Calculated properties

[GW (G0W0 from PBE)] cubic calcium titanium oxide (Pm3̄m, #221): calculated E_gap = 3.43 eV [experimental value: CaTiO3 (Pnma): band gap 3.5 eV (powder)]
[DFT-PBE] Co₄FePt₃ (I4/mmm, #139), +3% biaxial strain in the (001) plane, other dimensions held: calculated E_gap = 0.00 eV
[DFT-PBE] InGaAl₂O₆ (R3, #146): calculated E_gap = 3.01 eV
[DFT-HSE06] Nb₃VO₈ (Cmmm, #65), -3% uniaxial strain along [010], other dimensions held (remark: not the ground state): calculated E_gap = 0.00 eV
[DFT-PBE] Mg3CdCu4O8 (Amm2): calculated E_gap = 0.00 eV
[DFT-PBE] BiSbI₆, freestanding sheet, -1% uniaxial strain along a shortest lattice vector: calculated E_gap = 2.32 eV
[DFT-PBE] Hf₂VMoSi₄ (Pmmm, #47): calculated E_gap = 0.00 eV
[DFT-PBE] InGaSe2 (I222) (remark: doubtful: the gap is so narrow that the bands may be crossed or inverted): calculated E_gap = 0.09 eV
[DFT-HSE06] ScInGa2N4 (Pm), +4.5% uniaxial strain along [100] (remark: doubtful: the step to a band edge, which was taken from another method's bands, may not hold here): calculated E_gap = 2.29 eV
[DFT (LDA)] delta3-molybdenum mononitride, +0.5% biaxial strain in the (0001) plane: calculated E_gap = 0.00 eV [experimental value: unstrained MoN (P63mc): band gap 0 eV (a metal, no gap)]
[LAK] Cd₂STe (R3m, #160), +3% uniaxial strain along [1-100]: calculated E_gap = 0.51 eV
[DFT-r2SCAN] Pt₃Ir₅Si₄ (P3m1, #156): calculated E_gap = 0.00 eV
[DFT-PBEsol] MgO (P42/mnm): calculated E_gap = 3.38 eV [experimental value: MgO (rock-salt, Fm-3m): band gap 7.8 eV (approximate)]
[PW91] beta-cuprous chloride, +0.5% biaxial strain in the (0001) plane: calculated E_gap = 0.94 eV [experimental value: unstrained CuCl (γ): band gap 3.4 eV (direct)]
[GLLB-SC] NbSeSI₂, freestanding sheet: calculated E_gap = 2.36 eV
[HSE06@PBE] Na₂TaNbSe₆ (R3, #146): calculated E_gap = 1.53 eV
[HSE06@PBE] SiGe (Imm2, #44): calculated E_gap = 1.03 eV [experimental value: Si0.5Ge0.5 (alloy, amorphous): optical gap 1.43 eV (film, hydrogenated a-Si,Ge:H, about 50 at.% Ge, magnetron sputtered, Tauc plot)]
[HSE06@PBE] Ga₅AlN₆ (R3, #146), -2.4% biaxial strain in the (0001) plane, other dimensions held: calculated E_gap = 3.85 eV
[PBE0] Cd2GaTaP4 (Pmm2): calculated E_gap = 1.41 eV
[SCAN] NaLiGe2 (Imm2): calculated E_gap = 0.00 eV
[DFT-PBEsol] La₃RuAl₂O₉ (P4/mmm, #123): calculated E_gap = 0.00 eV
[GW (G0W0 from PBE)] ScCu₂InO₄ (P3̄m1, #164): calculated E_gap = 1.77 eV
[DFT-PBE] Ti₂PtSe₂Te₄ (P3m1, #156): calculated E_gap = 0.00 eV
[DFT-r2SCAN] wurtzite zinc telluride: calculated E_gap = 1.88 eV [experimental value: ZnTe (P63mc): band gap 2.3 eV (nanostructure, micro-photoluminescence of single nanowires at room temperature)]